DFT results

Zr2CN [P-3m1, no. 164], superlattice period 3 + 3 by PBEsol -> volume per atom 12 Å³/atom
tungsten diselenide, 2D form, two monolayers stacked with a 180° twist, selenium over hollow sites by HSE06 (remark: doubtful: the step to a band edge, which was taken from another method's bands, may not hold here) -> calculated lowest direct band-gap energy E_dir 2.212 eV
CoZnOTe [P3m1, no. 156] by PBEsol -> heat of formation -0.2 eV/atom
tetragonal silver indium selenide by PBEsol -> heat of formation -0.4 eV/atom; vs lab value: formation enthalpy -241.8 kJ/mol, or -0.6265 eV/atom
ordered AlSb0.5As0.5 [P-4m2, no. 115], superlattice period 1 + 1 by RPBE -> direction-averaged hole mass mh (harmonic mean) 0.188 m_0
B1 aluminum arsenide by SCAN -> calculated band gap Eg 0.0 eV; vs lab value: AlAs (F-43m): band gap 2.16 eV (approximate)
intermetallic Fe2Pt4CuNi [P4/mmm, no. 123], superlattice period 1 + 1 by MACE-MPA-0 (machine-learned potential) (remark: not the ground state) -> volume per atom 14 Å³/atom
alpha-germanium telluride by r2SCAN -> volume per atom 28 Å³/atom; vs lab value: GeTe (Fm-3m): volume 27.27 Å³/atom (diffraction)
niobium disulfide, 2D form, bilayer, 0° twist, S atop S by r2SCAN+rVV10 -> mean density of states in a window of roughly ±0.2 eV centred on EF 0.866 states/eV per atom, adhesion energy between the two layers 0.226 J/m^2
MoSSe, 2D form, two monolayers stacked with a 180° twist, sulfur over hollow sites by vdW-DF-C09 (remark: doubtful) -> EA 3.8 eV
HfSeTe, 2D form, two monolayers stacked with a 180° twist, tellurium above selenium by PBE -> mean density of states in a window of roughly ±0.2 eV centred on EF 0.197 states/eV per atom
GeBrI, 2D form, two monolayers stacked with a 180° twist, iodine above bromine by rev-vdW-DF2 -> unit-cell parameter a 4.124 angstrom, average distance from each atom to its closest neighbor 2.898 angstrom, geometric thickness (center to center of the outermost atoms) 10.68 angstrom, centre-to-centre interlayer spacing 7.293 angstrom